{"formula": "Y2SSe2", "sg": "C2/m", "case": "fixed Sc2SSe2 cell", "xc": "DFT-r2SCAN", "average nearest-neighbour interatomic distance [angstrom]": 2.668, "⟨d⟩ from the Y site to its 6 NNs [angstrom]": 2.713}
{"formula": "lanthanum aluminate (LaAlO3)", "sg": "Imma", "expt.": "LaAlO3 (pseudocubic perovskite, R-3c): density = 6.51 g/cm³ (single crystal, 298 K)", "xc": "DFT-HSE06", "lattice constant a [angstrom]": 5.344, "b lattice parameter [angstrom]": 7.549, "unit-cell parameter c [angstrom]": 5.365, "mass per unit volume [g/cm3]": 6.563, "average nearest-neighbour interatomic distance [angstrom]": 2.013}
{"formula": "Au2Al", "sg": "P63/mmc", "xc": "DFT-r2SCAN", "remark": "doubtful: it relaxed to a cell whose proportions differ from the given one's by over 8%", "frequency of the lowest Γ-point optical mode (negative values denote imaginary frequencies) [1/cm]": 52.87}
{"formula": "Ba2AuAs", "sg": "R-3m", "xc": "DFT-PBEsol", "elastic modulus C33 [GPa]": 26.96, "elastic modulus C44 [GPa]": 22.69, "VRH Poisson's ratio": 0.291, "polycrystalline P-wave velocity [km s⁻¹]": 2.696, "isotropic aggregate VS [km s⁻¹]": 1.463, "Debye temperature from elastic wave velocities [K]": 147.5}
{"formula": "tungsten phosphide (WP)", "sg": "I4_1md", "expt.": "WP (Pnma): volume = 14.39 Å³/atom (diffraction)", "xc": "r²SCAN-L", "volume per atom [Å³/atom]": 15}
{"formula": "zinc silicon nitride (ZnSiN2)", "sg": "R-3m", "xc": "DFT-PBEsol", "volume per atom [Å³/atom]": 9}
{"formula": "Al7P5Sb2", "sg": "R3m", "xc": "DFT-HSE06", "calculated smallest direct gap [eV]": 1.438, "harmonic average of the effective mass of holes over crystal directions [m_0]": 0.295}
{"formula": "NbCu2Zn3", "sg": "P4/mmm", "xc": "AM05", "ΔEf [eV per atom]": -0.1}